At the RPBE level, monoclinic Ge4WSnO8 [P2/m, monoclinic] shows an electronic DOS in a window of about ±0.4 eV centered on the Fermi energy of 0.192 states/eV per atom. According to SCAN, a sheet of Sn3GeSSe7 (-1% biaxial strain in its plane) (remark: doubtful) has a CBM depth below vacuum of 5.39 eV. As measured, TiO2 (anatase, I41/amd) has a smallest direct gap of 3.98 eV (experiment quoted from earlier work). At the PBEsol level, pyrite titanium dioxide shows a computed smallest direct gap of 1.746 eV. At the PET-OMat-S (machine-learned potential) level, monoclinic ordered WTiSi1.5Ge0.5 [Pm, monoclinic] shows a lowest q = 0 optical phonon frequency ν_opt (minus sign if imaginary) of 82.22 cm^-1. At the PET-OMat-S (machine-learned potential) level, tetragonal Na2Al2SiPb [P4mm, tetragonal] shows a formation energy of -0.05 eV per atom. According to PBEsol, trigonal AgNaCl2 [P3m1, trigonal] has an electron effective mass m* of 0.37 m_0. At the MACE-MPA-0 (machine-learned potential) level, monoclinic ordered Hf0.5Ti0.5O2 [C2/m, monoclinic] (+2.4% equibiaxial strain in (001)) shows an average volume per atom of 13.3 Å³ per atom. According to WC, NbSi4C3Ge2 [P3m1] has a computed band-gap energy of 0.00 eV.